We ran WC on Hf3ZrN4 (C2/m) and found that its calculated band gap is 0.00 eV. When WMoS4 (P-6m2, No. 187) is calculated with LDA, the calculated smallest direct gap is 1.614 eV. When WMoS4 (alloy, P63/mmc) is measured, the smallest direct gap is 1.92 eV (80 K, reflectance). We ran PET-OMat-S (machine-learned potential) on Ge9Si (R3m, No. 160) (+1.5% shear strain between [1-100] and [0001]) and found that its energy relative to the unstrained cell is 0.737 meV/atom and its shear stress is 0.616 GPa. We ran PET-MAD-S 1.6 (machine-learned potential) on Sc2GaAlN4 (Pmmm, No. 47) (at 5 GPa) and found that its volume is 10.0 Å³ per atom.